Simulation summary

wurtzite MgO [P63mc], at 3 GPa
functional: PBEsol+D3
hole effective mass (harmonic mean over directions): 0.843 m₀

MnSe$_{2}$ [Fd-3m]
functional: PBE+rVV10L
magnetization M: 0.97 μB per atom
expt.: MnSe2 (P-3m1): saturation moment per atom = 1.3 μB (monolayer, film, approximate, MBE-grown on GaSe-seeded GaAs)

Sn2Pb5Si [R3m]
functional: PW91
density of states within about 0.2 eV of the Fermi energy: 0.268 states/eV per atom

CdHgSe$_{2}$ [R3m]
functional: GGA-PBEsol
V/N: 28.5 A^3/atom

VSe2, sheet
functional: GGA-PBE
WF: 5.01 eV

Li$_{4}$ZnCd$_{3}$As$_{4}$ [P-43m]
functional: MACE-MPA-0 (machine-learned potential)
V/N: 20.4 A^3/atom

Pb$_{2}$NbRuO$_{6}$ [P4/mmm]
functional: GGA-PBE
calculated bandgap energy: 0.00 eV

Sn$_{2}$SSe [R-3m], -1% biaxial strain in the (11-20) plane
functional: PET-OMat-S (machine-learned potential)
total energy per atom referenced to zero strain: 1.331 meV atom⁻¹
mean biaxial stress (tension positive): -0.841 GPa

AlVC$_{2}$ [P3m1], +2% biaxial strain in the (0001) plane
functional: TPSS
density of states within about 0.2 eV of the Fermi energy: 0.238 states/eV per atom

W$_{3}$MoSe$_{8}$ [Pmm2], +3% uniaxial strain along [010], other dimensions held
functional: PBE+D3(BJ)
remark: doubtful
conduction-band effective mass: 0.75 m₀

Mg2CuZnO4 [R3m]
functional: WC
E$_{form}$: -1.91 eV atom⁻¹

La$_{2}$Al$_{3}$Sn [Pmm2]
functional: PET-OMat-S (machine-learned potential)
lowest zone-center optical phonon frequency (negative if imaginary): 40.08 1/cm

TaVO5 [Pmn21], -0.8% biaxial strain in the (010) plane
functional: WC
total energy per atom referenced to zero strain: 1.910 meV atom⁻¹
mean biaxial stress (tension positive): -3.058 GPa

HfSeTe, ultrathin sheet, on the lattice of MoSeTe
functional: GGA-PBE
density of states within about 0.2 eV of the Fermi energy: 0.307 states/eV per atom

hcp Pd [P6$_{3}$/mmc]
functional: CHGNet 0.3.0 (machine-learned potential)
V/N: 15.4 A^3/atom
expt.: Pd (Fm-3m): volume = 14.71 Å³/atom (diffraction)

Mo4Se3Te5 [Pm], -1% biaxial strain in the (001) plane
functional: rev-vdW-DF2
remark: doubtful
hole effective mass (harmonic mean over directions): 1.685 m₀

Ba$_{2}$TiSnO$_{6}$ [Fm-3m]
functional: GGA-PBE
calculated lowest direct band-gap energy E$_{dir}$: 2.760 eV

Pb$_{3}$HgS$_{2}$Se$_{2}$ [Cm]
functional: r²SCAN
conduction-band effective mass: 0.32 m₀

chalcopyrite AgInS$_{2}$ [I-42d], -3% biaxial strain in the (110) plane, other dimensions held
functional: SevenNet-l3i5 (machine-learned potential)
total energy per atom referenced to zero strain: 18.41 meV atom⁻¹
mean biaxial stress (tension positive): -4.145 GPa

PbGeSe$_{2}$Te, ultrathin sheet, on the lattice of PbSnSe2Te
functional: HSE06
calculated bandgap energy: 0.00 eV

GaAl2N3 [P3m1], +1.5% biaxial strain in the (10-10) plane
functional: GLLB-SC
remark: doubtful
hole effective mass (harmonic mean over directions): 0.605 m₀

rutile TiO2 [P42/mnm], +1% biaxial strain in the (001) plane, other dimensions held
functional: GGA-PBEsol
remark: doubtful
lowest zone-center optical phonon frequency (negative if imaginary): -58.55 1/cm

Te$_{2}$Ta$_{2}$Se$_{9}$ [Fdd2]
functional: GGA-PBE
remark: doubtful: it includes the strain energy of another functional's geometry
E$_{form}$: -0.24 eV atom⁻¹

monoclinic InGaAl2As3Sb [P21, monoclinic]
functional: PW91
V/N: 26.7 A^3/atom

InGa2P3 [I-4m2]
functional: PBE+D3(BJ)
conduction-band effective mass: 0.10 m₀

VWN$_{2}$ [R-3m], at 10 GPa
functional: GGA-PBEsol
remark: doubtful
V/N: 9.1 A^3/atom

alpha-NaS [P-62m]
functional: GGA-PBEsol
hole effective mass (harmonic mean over directions): 0.986 m₀

In$_{3}$GaSe$_{3}$S [P3m1]
functional: r2SCAN+rVV10
C13: 12.23 GPa
C33: 32.88 GPa
C44: 9.56 GPa
Poisson's ratio ν$_{H}$ in the Hill approximation: 0.263

1T-PdTe$_{2}$
functional: SCAN
V/N: 23.9 A^3/atom
expt.: volume = 23.90 Å³/atom (113 K, diffraction)

Li$_{4}$Ag$_{2}$ZnSi [R3m]
functional: GGA-PBEsol
V/N: 14.4 A^3/atom

SiGe [P3m1], -1% uniaxial strain along [0001]
functional: PET-OMAD-S (machine-learned potential)
remark: without LO-TO splitting
highest-frequency Γ mode without LO–TO splitting: 475 1/cm
expt.: Si0.5Ge0.5 (diamond-type random alloy, Fd-3m): highest zone-centre phonon = 490 cm⁻¹ (film, 300 K, Raman scattering)

ZrNbF$_{6}$ [Fm-3m]
functional: GGA-PBEsol
Voigt–Reuss–Hill shear modulus: 28.05 GPa
isotropic Young's modulus in the Voigt–Reuss–Hill (VRH) scheme: 77.08 GPa
ω$_{max}$(Γ) of the simulation cell: 515.8 1/cm
Poisson's ratio ν$_{H}$ in the Hill approximation: 0.374